Pb3SSe2 [C2/m], ordered Immm structure | r2SCAN | atomic volume: 29 Å^3/atom
Os2PO5 [I4_1/amd] | PBEsol | atomic volume: 12 Å^3/atom
FeBi2O6 [Pnnm], at 5 GPa | r2SCAN | distance from Bi to its farthest first-shell neighbor: 2.274 angstrom | change in cell volume: -5.140 %
C16H10HgN4O2 [P-1], at 1.5 GPa | HSE06+D3(BJ) | calculated bandgap: 2.5 eV
CaAl2As2 [P6_3/mmc], fixed CaTl2As2 cell | PET-OMat-S (machine-learned potential) | Voigt–Reuss–Hill shear modulus: 22.98 GPa | E_VRH: 49.37 GPa | elastic tensor component C11: 52.58 GPa | elastic tensor component C12: 4.28 GPa | elastic tensor component C13: 1.07 GPa | elastic tensor component C33: 55.99 GPa
RhNi2Cu2Al5 [P4mm], biaxially strained by -0.5% in the (001) plane | PBEsol | atomic volume: 12 Å^3/atom
Ca2FePtO6 [R-3] | SevenNet-0 (machine-learned potential) (remark: without LO-TO splitting) | highest phonon wavenumber at q = 0 (without LO–TO splitting): 648 cm⁻¹
AgAlSTe [P1], P1 ordering, 58% unlike pairs | r2SCAN | density ρ: 4.775 g/cc | mean nearest-neighbour distance: 2.433 angstrom | lattice parameter a: 6.947 angstrom | b lattice parameter: 7.094 angstrom | lattice parameter c: 8.596 angstrom
CuAlF6 [P-3], -0.8% biaxial strain in the (0001) plane | MACE-MPA-0+D3(BJ) (machine-learned potential) | E_strained − E_unstrained: 0.283 meV per atom | average of the two in-plane principal stresses (tension taken as positive): -0.497 GPa
Ag2ZnSiSe2Te2 [C2], -2% [100] uniaxial strain | PET-MAD-S 1.6 (machine-learned potential) | E_strained − E_unstrained: 1.451 meV per atom | uniaxial stress (tension positive): -0.861 GPa
YO2 [C2/m] | HSE06 | calculated minimum direct energy gap: 5.956 eV | median photon energy of the optical transitions: 11.60 eV
C4H10NO5Re [Pca21] | rVV10 | atomic volume: 9 Å^3/atom; vs lab value: volume 9.40 Å³/atom (100 K, diffraction)
tetragonal silver gallium sulfide | PBEsol (remark: doubtful) | lattice parameter c: 10.49 angstrom; vs lab value: c = 10.304 Å
Nb2Pt2Se5Te3 [P3m1] | HSE06 | calculated bandgap: 0.0 eV
Pb3HgSnS5 [R3m] | r2SCAN | reciprocal of the direction-averaged inverse hole effective mass: 0.367 m₀
Mg2CdZn2Se5 [I-4m2] | WC | elastic Debye temperature θD: 222.2 K
C14N2H6SeS [P1] | r²SCAN+D3(BJ) | E_form: 0.0 eV atom⁻¹
IrRuO3 [Pm-3m] | revTPSS (remark: doubtful) | electronic density of states near the Fermi level (within about 0.2 eV): 1.152 states/eV per atom | spin polarization near the Fermi level: -39.10 % | highest spin moment of any atom: 1.891 μ_B
VMo2C2 [R-3m] | PBEsol+DMFT | maximum dynamically screened moment of a d shell in the paramagnetic state: 0.107 μ_B | max. instantaneous d moment: 1.744 μ_B | quasi-particle mass in units of the bare band mass: 1.128
VMnIrNi [Pmmm] | LDA | net spin moment: 0.2 μ_B/atom
Nb2Co3Ge [P63/mmc] | PBEsol | electronic density of states near the Fermi level (within about 0.4 eV): 1.172 states/eV per atom
HfPd2 [I4/mmm] | LDA (remark: doubtful: it includes the strain energy of another functional's geometry) | E_form: -0.8 eV atom⁻¹
Al6Te2Se3S [P3m1], biaxially strained by -1% in the (0001) plane | PET-OMAD-S+D3(BJ) (machine-learned potential) | E_strained − E_unstrained: 1.697 meV per atom | average of the two in-plane principal stresses (tension taken as positive): -1.102 GPa
ordered Rb0.8Na0.2I [Immm] | PBEsol | density ρ: 3.654 g/cc | mean nearest-neighbour distance: 3.497 angstrom | lattice parameter a: 4.988 angstrom | b lattice parameter: 7.185 angstrom | lattice parameter c: 25.35 angstrom | mean Na-site bond distance (CN = 6): 3.405 angstrom